* Hf2NO (R-3m): DFT (PBE) density of states within about 0.2 eV of the Fermi level 0.422 states/eV per atom, mean Fermi velocity 6.561 10⁵ m/s
* WVSe2Te2, 2D sheet, using the WMoSe2Te2 cell parameters: RPBE density of states within about 0.2 eV of the Fermi level 0.504 states/eV per atom
* Ta2VC3 (P-3m1), under uniaxial strain of -2.4% in the [0001] direction, other dimensions fixed: DFT (PBEsol) density of states within about 0.2 eV of the Fermi level 0.398 states/eV per atom
* ZrMoN2 (P4/mmm): DFT (PBEsol) density of states within about 0.2 eV of the Fermi level 0.630 states/eV per atom, mean Fermi velocity 5.255 10⁵ m/s
* molybdenum monoarsenide (MoAs) (P6_3/mmc), using the MoP cell parameters: DFT (PBE) density of states within about 0.2 eV of the Fermi level 0.406 states/eV per atom
* Ba2Cu3As2O2 (I4/mmm): DFT (PBE) (remark: doubtful) density of states within about 0.2 eV of the Fermi level 0.475 states/eV per atom
* FeB-type TiSi (Pnma): DFT (PBE) density of states within about 0.2 eV of the Fermi level 0.315 states/eV per atom
* germanium-IV: revPBE density of states within about 0.2 eV of the Fermi level 0.178 states/eV per atom
* PdNiGe2 (Pmn2_1): rSCAN density of states within about 0.2 eV of the Fermi level 0.290 states/eV per atom
* Pd6SiGe2 (P-6): DFT-LDA density of states within about 0.2 eV of the Fermi level 0.231 states/eV per atom
* SrCo2O3 (Cmmm), +1.6% (010) biaxial strain, out-of-plane dimension fixed: DFT (PBE) density of states within about 0.2 eV of the Fermi level 0.905 states/eV per atom, spin polarisation near the Fermi level -71.88 %, largest spin moment on one atom 1.545 μB, energy relative to the unstrained cell 3.946 meV/atom, mean in-plane stress, positive in tension 3.149 GPa
* ordered In0.5Ga0.5Se0.25Te0.75 (Pmm2): revTPSS density of states within about 0.2 eV of the Fermi level 0.400 states/eV per atom
* rock salt zirconium(IV) carbide, +2.4% (110) biaxial strain, out-of-plane dimension fixed: DFT (PBE) density of states within about 0.2 eV of the Fermi level 0.157 states/eV per atom, mean Fermi velocity 5.438 10⁵ m/s
* stannite Cu2ZnGeTe4, +2.4% (001) biaxial strain: r2SCAN meta-GGA (remark: doubtful) density of states within about 0.2 eV of the Fermi level 0.051 states/eV per atom
* GeSi3C3Sn (Pmm2), -1.5% [100] uniaxial strain: PBE+D3(BJ) density of states within about 0.2 eV of the Fermi level 0.160 states/eV per atom
* HfTe2 (P-3m1): DFT-LDA density of states within about 0.2 eV of the Fermi level 0.303 states/eV per atom, mean Fermi velocity 5.135 10⁵ m/s
* TaOTe (Pmn2_1), P = 5 GPa: DFT (PBE) density of states within about 0.2 eV of the Fermi level 0.585 states/eV per atom
* InAlO3 (Pm-3m), P = 2 GPa: LDA (VWN) density of states within about 0.2 eV of the Fermi level 0.271 states/eV per atom
* CoPd (R-3m), P = 6 GPa: DFT (PBEsol) density of states within about 0.2 eV of the Fermi level 1.054 states/eV per atom, mean Fermi velocity 3.651 10⁵ m/s, spin polarisation near the Fermi level -73.21 %, largest spin moment on one atom 1.860 μB [measured: CoPd (alloy, Fm-3m) at ambient pressure: ordered moment 2 μB (for Co, neutron diffuse scattering)]
* La2MnVO6 (P4/mmm): vdW-DF-cx density of states within about 0.2 eV of the Fermi level 0.425 states/eV per atom, spin polarisation near the Fermi level 23.93 %, largest spin moment on one atom 3.001 μB
* PdGeAs (F-43m), using the NiGeAs cell parameters: DFT-LDA density of states within about 0.2 eV of the Fermi level 0.474 states/eV per atom, mean Fermi velocity 7.358 10⁵ m/s
* Pt4GeV (P-6m2), +2.4% (0001) biaxial strain, out-of-plane dimension fixed: DFT (PBEsol) density of states within about 0.2 eV of the Fermi level 0.911 states/eV per atom, spin polarisation near the Fermi level 35.10 %, largest spin moment on one atom 1.172 μB, energy relative to the unstrained cell 26.57 meV/atom, mean in-plane stress, positive in tension 11.54 GPa
* ordered TiSi0.5Ge0.5 (Pmma), +4.5% (100) biaxial strain: DFT (PBEsol) density of states within about 0.2 eV of the Fermi level 0.420 states/eV per atom, energy relative to the unstrained cell 20.66 meV/atom, mean in-plane stress, positive in tension 5.072 GPa
* MoPtSe4 (P-6m2), P = 1.5 GPa: rev-vdW-DF2 density of states within about 0.2 eV of the Fermi level 0.540 states/eV per atom